Calculated properties

NaBe₆Sc₄Si₁₂O₃₆ (P6/m, No. 175) | r2SCAN meta-GGA | density ρ: 2.67 g/cm³ | decomposition energy (negative if stable): 30 meV/atom | atomisation energy per atom: 6.48 eV/atom | electronic density of states at the Fermi level N(EF): 0.09 per eV per atom
YAlO₃ (P6₃cm, No. 185) | derived from a search for surface states (r2SCAN) | surface band gap as a percentage of the bulk gap at the semi-local level: 84 %
Y₃Be₂B₄ (P-3m1, No. 164) | r2SCAN+rVV10 | mean atomic volume: 13.4 Å^3/atom
EuSi₆₂S (R3m, No. 160) | r2SCAN meta-GGA | density ρ: 2.45 g/cm³ | decomposition energy (negative if stable): 108 meV/atom | atomisation energy per atom: 4.57 eV/atom | electronic density of states at the Fermi level N(EF): 0.06 per eV per atom
La₈Mo₈O₃₅ (P-1, No. 2) | r2SCAN+U | mean atomic volume: 13.8 Å^3/atom
IrB2H (P2/c) | r2SCAN meta-GGA | calculated band gap Eg: 0.00 eV
Rb₂O (P-3m1, No. 164) | r2SCAN+rVV10 | mean atomic volume: 28.1 Å^3/atom [experimental value: Rb2O (Fm-3m): volume 25.52 Å³/atom (diffraction)]
B₃SeS₂ (C2/m, No. 12) | HSE06 hybrid DFT | calculated band gap Eg: 3.56 eV
TaNbWOs (F-43m, No. 216), (110) surface plane | r2SCAN meta-GGA | work function Φ: 4.71 eV
SrGd₁₁Cu₃ThO₂₄ (P1, No. 1), (101) surface plane | r2SCAN meta-GGA (remark: may be polar) | γ_surf: 1.05 J m-2
RbCu₂VSe₂S₂ (Ama2, No. 40) | HSE06 hybrid DFT | calculated minimum direct energy gap: 1.98 eV
Rb₂Y₂Ti₃O₁₀ (P2₁/c, No. 14) | r2SCAN meta-GGA | E_form: -3.29 eV/atom